Calculated properties

Calculations on hexagonal CsTi3Bi5 (P6/mmm) with r2SCAN+D4 yield a rigidity modulus μ of the isotropic aggregate of 16.2 GPa, a Young's modulus (isotropic average) of 40.8 GPa, an isotropic Poisson's ratio of 0.264, an elastic stiffness c11 of 85.8 GPa, an elastic stiffness c12 of 36.9 GPa and an elastic stiffness c13 of 13.5 GPa.
With B3LYP, we obtain for diaspore (AlO(OH)) (Pnma) a rigidity modulus μ of the isotropic aggregate of 113 GPa, a Young's modulus (isotropic average) of 268 GPa, an isotropic Poisson's ratio of 0.190, an elastic stiffness c11 of 306 GPa, an elastic stiffness c12 of 98.0 GPa and an elastic stiffness c13 of 60.7 GPa. Experiment gives AlO(OH) (Pnma) a shear modulus of 117.2 GPa (by Brillouin spectroscopy, on a single crystal).
With r2SCAN+rVV10, we obtain for AlB2-type titanium diboride a rigidity modulus μ of the isotropic aggregate of 269 GPa, a Young's modulus (isotropic average) of 603 GPa, an isotropic Poisson's ratio of 0.119, an elastic stiffness c11 of 682 GPa, an elastic stiffness c12 of 67.1 GPa and an elastic stiffness c13 of 108 GPa. When it is measured, the shear modulus is 259 GPa (ceramic, extrapolated to zero porosity), the Young's modulus is 560 GPa (hexagonal), the Poisson's ratio is 0.11 (polycrystal), the C11 is 671 GPa (hexagonal), the C12 is 56.5 GPa (single crystal, 300 K, rectangular parallelepiped resonance) and the C13 is 93 GPa (single crystal, dynamic resonance).
Calculations on cubic gadolinium hexaboride (Pm-3m) with HSE06+D3 yield a rigidity modulus μ of the isotropic aggregate of 107 GPa, a Young's modulus (isotropic average) of 271 GPa, an isotropic Poisson's ratio of 0.262, an elastic stiffness c11 of 517 GPa, an elastic stiffness c12 of 26.4 GPa and an elastic stiffness c13 of 26.4 GPa. Experiment gives it a Young's modulus of 209 GPa (polycrystal, 96.7% dense), a C11 of 467 GPa (single crystal, 200 K, ultrasonic) and a C12 of 51 GPa (single crystal, 200 K, ultrasonic).